{"formula": "alamosite (O3PbSi)", "xc": "SCAN+rVV10", "atomic volume [Å³ per atom]": 14.6, "observed": "volume 14.79 Å³/atom (diffraction)"}
{"formula": "MgAg2ZrSe4", "sg": "I-4", "case": "+1.2% biaxial strain in the (001) plane", "xc": "M06-SX", "theoretical min. direct gap [eV]": 3.433, "directionally averaged hole effective mass (harmonic mean) [m_e]": 1.038}
{"formula": "GaAl3N3Sb", "sg": "Cm", "xc": "optB88-vdW", "electronic DOS in a window of about ±0.2 eV centered on the Fermi energy [states/eV per atom]": 0.281}
{"formula": "CuHf4Mn", "sg": "P4/mmm", "xc": "r2SCAN", "remark": "doubtful: the run may have ended in a false, metastable or unconverged electronic or spin state", "magnetic moment per atom [μB/atom]": 0.00}
{"formula": "Ag4CoNi2Pt", "sg": "I4mm", "xc": "PBEsol+SOC", "magnetic moment per atom [μB/atom]": 0.31}
{"formula": "AgAlS2O8", "sg": "C2/m", "xc": "r2SCAN0", "photon energy at which the absorption coefficient reaches 10 μm⁻¹ [eV]": 9.543, "reflectance (589 nm) [%]": 4.862, "index of refraction at 589 nm": 1.566, "extinction coefficient at 589 nm": 0.000, "index of refraction at 193 nm": 1.662, "extinction coefficient at 193 nm": 0.000}
{"formula": "C5H10N2Te2", "sg": "C2/c", "case": "at 2 GPa", "xc": "r2SCAN+D3(BJ)", "directionally averaged hole effective mass (harmonic mean) [m_e]": 0.828}
{"formula": "PSc", "sg": "P-6m2", "xc": "r2SCAN", "density [g cm⁻³]": 3.211, "average distance from each atom to its closest neighbor [angstrom]": 2.705, "a [angstrom]": 3.683, "c [angstrom]": 3.343, "minimum distance from Sc to any other atom [angstrom]": 2.705, "observed": "PSc (Fm-3m): density 3.28 g/cm³ (X-ray)"}
{"formula": "GdH3", "sg": "P63/mmc", "xc": "r2SCAN", "electronic DOS in a window of about ±0.2 eV centered on the Fermi energy [states/eV per atom]": 0.022, "spin polarisation in the vicinity of the Fermi level [%]": 86.99, "max. atomic spin moment m_s [μ_B]": 6.772}
{"formula": "S3SbSc4", "sg": "Pmm2", "xc": "r2SCAN+D3(BJ)-ATM", "electronic DOS in a window of about ±0.2 eV centered on the Fermi energy [states/eV per atom]": 0.481}
{"formula": "CaPdPb4", "sg": "Cmcm", "xc": "PET-OMat-S (machine-learned potential)", "atomic volume [Å³ per atom]": 28.6}
{"formula": "Ni2TaW5", "sg": "P-4m2", "xc": "HSE06", "theoretical energy gap [eV]": 0.00}
{"formula": "kravtsovite (Ag2PdS)", "xc": "MACE-MPA-0 (machine-learned potential)", "incompressibility [GPa]": 71}
{"formula": "CrIr3", "sg": "P63/mmc", "case": "+2.25% uniaxial strain along [0001]", "xc": "PBEsol", "mean ε_trans [%]": -0.473}
{"formula": "In2O3", "sg": "C2/m", "xc": "HSE06", "theoretical min. direct gap [eV]": 2.553, "observed": "In2O3 (cubic, Ia-3): band gap 2.8 eV"}
{"formula": "Co6FePt7", "sg": "C2/m", "xc": "PBEsol", "shortest bond length from Co to its first coordination sphere [angstrom]": 2.620, "longest Co–X distance (X = first-shell neighbor) [angstrom]": 2.676}